Simulation summary

Calculations on Rb3TaSe4 (space group No. 217) with DFT-PBEsol yield a formation energy from the elements of -1.06 eV/atom.

With DFT-PBEsol, we obtain for tetragonal SnTiO3 (space group No. 99) a B_0 of 77 GPa. Experimentally, SnTiO3 (R-3) has a bulk modulus of 23 GPa (synchrotron powder diffraction in a diamond anvil cell to 19 GPa).